Y₂Mg₃Ni₂ in Cmmm was studied in r2SCAN meta-GGA, where its total magnetic moment per atom equals 0.00 μB/atom. Within DFT (PBE), perovskite sodium antimonate in Pnma is found to have a total magnetic moment per atom of 0.00 μB/atom. MnSnF₄ in Cc was studied in r2SCAN meta-GGA, where its largest atomic magnetic moment equals 4.17 μB, its volume magnetization μ_0M equals 0.00 T and its energy of the lowest non-ferromagnetic order relative to the ferromagnetic state equals -19 meV per magnetic atom. CaY3H6 in R-3m was studied in DFT (PBE), where its volume equals 14.4 A^3/atom. Within r2SCAN meta-GGA, OsSi₂P₄ in Cmc2₁ is found to have a volume of 16.4 A^3/atom. Within HSE06+D3, CsVI₃ in P6₃/mmc is found to have a calculated bandgap of 3.60 eV. RbCoZnP₂ in I-4m2 was studied in r2SCAN meta-GGA, where its largest atomic magnetic moment equals 1.78 μB, its volume magnetization μ_0M equals 0.00 T, its magnitude of the spin polarization at the Fermi level equals 0.0 % and its energy of the lowest non-ferromagnetic order relative to the ferromagnetic state equals -175.9 meV per magnetic atom. CoCrN2 in P-4m2 was studied in r2SCAN meta-GGA, where its ΔE_f equals -0.35 eV atom⁻¹. Within r2SCAN+rVV10, Ba₂AsBr in R-3m is found to have a ΔE_f of -1.89 eV atom⁻¹. Y₂Rh₃Sn₅ in Ibam was studied in r2SCAN meta-GGA, where its volume equals 21.6 A^3/atom. In experiments on Y2Rh3Sn5 (Cmc21), the volume is 20.57 Å³/atom (diffraction). Within r2SCAN+D4, Pt5C2O2Cl10 in P1 is found to have a volume of 22.9 A^3/atom. NaNbO2 in P63/mmc was studied in DD-r2SCANH with spin-orbit coupling, where its calculated bandgap equals 2.44 eV.